DFT results

FeB-type NiY, (010) facet, 8.1 Å thick layer; DFT (PBE); density of states within about 0.2 eV of the Fermi energy 0.751 states/eV per atom
TiS, (10-10) film, about 8 Å thick, with Te for the outermost S; DFT (PBE); density of states within about 0.2 eV of the Fermi energy 0.993 states/eV per atom; spin polarization near the Fermi level 18.44 %; maximum site-projected spin moment 0.508 Bohr magnetons
hcp cobalt metal (space group P6$_3$/mmc), (0001) facet, 11.9 Å thick layer; PET-OMat-S (machine-learned potential); surface energy γ 2.11 J/m2; vs observed: Co (β (HCP), P63/mmc): mean surface energy 2.1 J/m²
GaScO$_3$ (space group R3c), (11$\bar{2}$0) facet, 7.7 Å thick layer; r2SCAN meta-GGA; computed band gap 3.46 eV
alpha-trisilicon tetranitride; HSE06@PBE; computed largest energy gap near the Fermi level 6.098 eV; computed energy separation between the highest filled and lowest empty states 6.098 eV; vs observed: optical gap 5.6 eV (powder, diffuse reflectance edge)
Si5GeN8 (space group Pm), S substituting for N (site 1 of 8), 1 in 16; GFN1-xTB (tight binding); computed largest energy gap near the Fermi level 3.150 eV; computed energy separation between the highest filled and lowest empty states 0.000 eV
ZnTe (space group P63mc), neutral Te vacancy (site 2 of 2), 32-atom cell, Te-rich; DFT (PBEsol); E$_f$ 3.12 eV
ordered In$_{0.5}$Ga$_{0.5}$Se$_{0.75}$S$_{0.25}$, two-dimensional crystal; PBEsol+D3 (remark: doubtful); E$_{vac}$ − E$_{CBM}$ 4.37 eV